{"formula": "Sb4SSeTe4", "sg": "Cm", "case": "two-dimensional crystal, 2L", "xc": "LDA", "remark": "doubtful", "ionization energy [eV]": 5.60}
{"formula": "FeB-type TiSi(001) surface", "sg": "Pnma", "case": "t_film = 9.9 Å", "xc": "LDA", "density of states within about 0.2 eV of the Fermi level [states/eV per atom]": 0.838}
{"formula": "HfTi2N3", "sg": "I4/mmm", "case": "neutral N interstitial, 30-atom cell", "xc": "r2SCAN", "density of states within about 0.4 eV of the Fermi level [states/eV per atom]": 0.323}
{"formula": "Cd2SSe(100) surface", "sg": "P4/nmm", "case": "t_film = 6.0 Å", "xc": "PBEsol", "density of states within about 0.2 eV of the Fermi level [states/eV per atom]": 0.298}
{"formula": "Ni2GeSi", "sg": "P2_1/m", "xc": "LDA", "remark": "doubtful: it includes the strain energy of another functional's geometry", "formation energy [eV/atom]": -0.47}
{"formula": "BiLiCl2Br2", "sg": "Cmmm", "case": "two-dimensional crystal, 5L", "xc": "r²SCAN+rVV10", "calculated band gap [eV]": 3.00}
{"formula": "Ti2HfCN2", "sg": "P-3m1", "case": "(10-10) surface, 5.4 Å film", "xc": "optB88-vdW", "calculated band gap [eV]": 0.00}
{"formula": "rock salt YAs(001) surface", "sg": "Fm-3m", "case": "t_film = 11.7 Å", "xc": "PBEsol", "calculated band gap [eV]": 0.00}
{"formula": "Hf3Se4STe", "case": "two-dimensional crystal", "xc": "PBE0@PBE", "electron affinity [eV]": 4.21}
{"formula": "TaN", "sg": "P6_3/mmc", "xc": "r²SCAN+SOC", "density of states within about 0.2 eV of the Fermi level [states/eV per atom]": 0.148}
{"formula": "ZrCl", "case": "two-dimensional crystal", "xc": "PBEsol", "work function [eV]": 3.83}
{"formula": "Nb", "case": "slab cut parallel to the (001) plane, thickness of about 10 Å, with substitution of the outermost Nb by Ti", "xc": "PBEsol", "density of states within about 0.2 eV of the Fermi level [states/eV per atom]": 1.291}
{"formula": "Mg2CdO3", "sg": "Immm", "xc": "PBE", "formation energy [eV/atom]": -2.08}
{"formula": "Hf4CN3", "sg": "Pm-3m", "case": "point defect Ti_Hf (next to 6 N), 1 out of 16", "xc": "PBEsol", "substitution energy [eV]": 0.38}
{"formula": "Ga3AsSb2", "sg": "I-4m2", "xc": "PBEsol", "volume [Å³/atom]": 26.6}
{"formula": "Y3C2I", "sg": "P-3m1", "case": "point defect P_C, 1 out of 8", "xc": "PW91", "substitution energy [eV]": -2.10}
{"formula": "LaFe2Si2", "sg": "I4/mmm", "case": "(101) surface, 15.0 Å film", "xc": "PBE", "remark": "doubtful", "work function [eV]": 4.45}
{"formula": "NiCo4Si10", "sg": "C2/m", "case": "point defect Ni_i^{0}, 45-atom host supercell, chemical potentials taken from the elemental phases", "xc": "MACE-MPA-0 (machine-learned potential)", "formation energy [eV]": 0.33}
{"formula": "Ni2RhIrMo12", "sg": "Fm-3", "xc": "PBEsol", "density of states within about 0.4 eV of the Fermi level [states/eV per atom]": 1.141}
{"formula": "AlNi(001) surface", "sg": "P2_13", "case": "t_film = 4.6 Å", "xc": "PW91", "work function [eV]": 4.53, "experimental value": "AlNi (CsCl structure (B2), Pm-3m): work function 4.81 eV ((110) face, photoemission low-energy cutoff)"}
{"formula": "Al3NAs2", "sg": "I-4m2", "case": "(100) surface, 5.6 Å film", "xc": "PBE", "calculated band gap [eV]": 0.00}
{"formula": "InBP2(11-20) surface", "sg": "R3m", "case": "t_film = 5.4 Å", "xc": "PBEsol", "surface energy [J/m2]": 0.22}
{"formula": "L12 Zn3Ti(111) surface", "case": "t_film = 6.7 Å", "xc": "WC", "remark": "doubtful: it includes the strain energy of another functional's geometry", "surface energy [J/m2]": 1.66}
{"formula": "Bi2Sb2Se3Te3", "sg": "Cm", "xc": "PBE+D3(BJ)", "remark": "doubtful: the gap is so narrow that the bands may be inverted", "hole mass (harmonic mean over directions) [m_e]": 0.096}
{"formula": "Zn2Cs2Cl3Br3", "sg": "P-6m2", "xc": "PBEsol", "calculated band gap [eV]": 3.40}
{"formula": "Ga", "sg": "Cmce", "xc": "PBE+D3(BJ)", "remark": "doubtful", "mean Fermi velocity [10⁵ m/s]": 7.248}
{"formula": "B32 ZnLi(111) surface", "case": "t_film = 7.1 Å", "xc": "PBE+D3(BJ)", "remark": "doubtful: it includes the strain energy of another functional's geometry", "surface energy [J/m2]": 1.10}
{"formula": "Mo3Fe3Ge2", "sg": "Pmmm", "xc": "PBE", "formation energy [eV/atom]": 0.05}
{"formula": "Sn2HfS4Se2", "case": "point defect Se_S^{0} (site 3 of 4) in a sheet, 27-atom host supercell, chemical potentials taken from the elemental phases", "xc": "PBE", "formation energy [eV]": 0.17}
{"formula": "In3P2Sb(100) surface", "sg": "I-4m2", "case": "t_film = 8.6 Å", "xc": "LDA", "electron affinity [eV]": 4.29}
{"formula": "NaLiS3", "sg": "Cmc21", "xc": "MACE-MPA-0 (machine-learned potential)", "bulk modulus [GPa]": 20}
{"formula": "Mo4ZrHf", "sg": "F-43m", "xc": "LAK", "density of states within about 0.4 eV of the Fermi level [states/eV per atom]": 0.504}